Calculated properties

hexagonal BaSr2Al5 in No. 194 was studied in DFT (r2SCAN), where its volume equals 27 Å³/atom.

Within DFT (r2SCAN), monoclinic Ba2BiIr3O12 in No. 12 is found to have a volume of 14 Å³/atom.

Within DFT (r2SCAN), orthorhombic La3Mg2Pd3In in No. 38 is found to have a volume of 24 Å³/atom.

Within DFT (r2SCAN), monoclinic TlSmW2O8 in No. 15 is found to have a volume of 14 Å³/atom. In the lab, it shows a volume of 13.82 Å³/atom (diffraction).

monoclinic K3Ho2ScTe6 in No. 12 was studied in r2SCAN+rVV10, where its volume equals 34 Å³/atom.

Within DFT (r2SCAN), tetragonal YAu2GaAl in No. 129 is found to have a volume of 20 Å³/atom.

Ca2RhGe2 in P4/mbm was studied in DFT (r2SCAN), where its volume equals 21 Å³/atom.

Within DFT (r2SCAN), cubic TiTcFeSb in No. 216 is found to have a volume of 15 Å³/atom.